In<sub>3</sub>GdYb<sub>2</sub> (space group P-3m1); AM05+U (remark: 4f moments left out); density of states within about 0.4 eV of the Fermi level: 0.512 states/eV per atom; spin polarisation near the Fermi level: 3.68 %; largest spin moment on one atom: 6.983 μB
PdNb<sub>2</sub>Zr<sub>2</sub> (space group I4/mmm), neutral Pd vacancy defect, 25-atom cell; DFT-PBEsol; density of states within about 0.4 eV of the Fermi level: 0.972 states/eV per atom
CoNi2Zn (space group R-3m), (11-20) surface, 3.8 Å film; hybrid DFT (HSE06) (remark: doubtful: the run may have ended in a false, metastable or unconverged electronic or spin state); net magnetic moment: 0.92 μB/atom
Zn<sub>2</sub>Rh<sub>4</sub>TiMg (space group P4/mmm), neutral antisite Rh on the Mg sublattice, 32-atom cell, from the pure elements; SevenNet-0 (machine-learned potential); formation energy: 1.36 eV
CaSr<sub>6</sub>Ba<sub>2</sub>(100) surface (space group C2/m), 18.7 Å film; hybrid DFT (HSE06); work function: 2.46 eV
NbZrCAs(11-20) surface (space group P-3m1), 8.4 Å film; DFT (r2SCAN); mean distance to the nearest neighbour: 2.300 Å; distance between the film's outermost nuclei: 7.419 Å; shortest distance between two atoms: 2.116 Å
V<sub>2</sub>WNbS<sub>8</sub> (space group Pmm2), neutral Nb self-interstitial, 24-atom cell; OFR2; density of states within about 0.4 eV of the Fermi level: 0.318 states/eV per atom; net spin moment of the cell: 0.017 μB; largest spin moment on one atom: 0.020 μB
Pt<sub>5</sub>Rh<sub>6</sub>Ta(010) surface (space group Cmmm), 11.6 Å film; hybrid DFT (HSE06); density of states within about 0.2 eV of the Fermi level: 0.789 states/eV per atom
Sc<sub>2</sub>Fe<sub>2</sub>CSn<sub>2</sub> (space group C2/m); PET-OMat-S (machine-learned potential); lowest optical phonon at the zone centre (negative if imaginary): 85.29 cm⁻¹
Heusler SnPd<sub>2</sub>Sc(110) surface (space group Fm-3m), 9.2 Å film; hybrid DFT (HSE06); calculated band gap: 0.00 eV; vs lab value: bulk SnPd2Sc (Fm-3m): band gap 0 eV (a metal, no gap)
Ni<sub>2</sub>NbZrGe<sub>4</sub> (space group P4mm); PBEsol+DMFT; largest lasting moment of a d shell in the paramagnet: 0.158 μB; largest instantaneous moment of a d shell: 1.736 μB
Cu2Sb-type AlMnGe, vanadium at the Mn position, 1 in 8; DFT-PBEsol; density of states within about 0.4 eV of the Fermi level: 0.486 states/eV per atom; spin polarisation near the Fermi level: -4.92 %; net spin moment of the cell: 14.98 μB; largest spin moment on one atom: 2.072 μB